Within GGA-PBEsol, monoclinic ordered In<sub>0.5</sub>Al<sub>1.5</sub>O<sub>3</sub> in Cm, No. 8 is found to have an average electronic part of the relative permittivity of 3.523 and a polarization-averaged long-wavelength refractive index of 1.877.
AlVO4 in P2/c was studied in GGA-PBEsol, where its static dielectric constant κ equals 33.3.
Within rVV10, triclinic Hf<sub>2</sub>Cl<sub>4</sub>I<sub>3</sub>Br in P1, No. 1 is found to have an enthalpy of formation of -1.70 eV atom⁻¹.
alpha-PbO2-type germanium oxide in Pbcn, No. 60 was studied in AM05 (remark: without LO-TO splitting), where its highest-frequency Γ mode without LO–TO splitting equals 772 1/cm. In the lab, GeO2 (rutile-type, P42/mnm) shows a highest zone-centre phonon of 873 cm⁻¹ (300 K, micro-Raman spectroscopy).
hexagonal Hf<sub>3</sub>Sn in P6<sub>3</sub>/mmc, No. 194 was studied in HSE, where its near-Fermi-level density of states (DOS, window half-width ≈ 0.2 eV) equals 0.600 states/eV per atom.
MoSnS3Se in C2/m was studied in GGA-PBEsol, where its mean atomic volume equals 22.3 Å³/atom.
Within HSEsol, cubic ZnAu<sub>3</sub> in Pm-3m, No. 221 is found to have a calculated E<sub>gap</sub> of 0.00 eV.
calcite CaCO3 in R-3c (+0.75% biaxial strain in the (10-10) plane) was studied in r²SCAN, where its lowest optical phonon frequency at Γ (imaginary shown as negative) equals 98.16 1/cm, its average lattice thermal conductivity at room temperature equals 3.087 W/mK, its 300 K lattice thermal conductivity (LTC) transverse to the c axis equals 3.044 W/mK, its c-axis component of the lattice thermal conductivity tensor at room temperature equals 3.172 W/mK and its direction-averaged lattice contribution to the thermal conductivity at room temperature with every element isotopically pure equals 3.099 W/mK. As measured, unstrained CaCO3 (calcite, R-3c) has a thermal conductivity of 3.59 W/(m K) (293 K), a thermal conductivity of 4.5 W/(m K) (in the basal plane, 300 K) and a thermal conductivity of 5.5 W/(m K) (along c, 273 K).
SbScF6 in R-3 was studied in GGA-PBEsol, where its lowest optical phonon frequency at Γ (imaginary shown as negative) equals 38.01 1/cm, its average electronic part of the relative permittivity equals 2.617, its polarization-averaged long-wavelength refractive index equals 1.618 and its double refraction (n<sub>e</sub> − n<sub>o</sub>) equals 0.004.
trigonal zinc diphosphide in P-3m1, No. 164 was studied in LDA, where its mean atomic volume equals 15.0 Å³/atom. Experiment gives ZnP2 (P41212) a volume of 19.99 Å³/atom (diffraction).
orthorhombic Zr<sub>3</sub>SiSe in Cmcm, No. 63 was studied in GGA-PBEsol (remark: without LO-TO splitting), where its highest-frequency Γ mode without LO–TO splitting equals 358 1/cm.
Within HLE17, rhombohedral Al<sub>5</sub>N<sub>2</sub>P<sub>2</sub>As in R3m, No. 160 (uniaxial [1-100] strain of -3%) is found to have a near-Fermi-level density of states (DOS, window half-width ≈ 0.2 eV) of 0.024 states/eV per atom.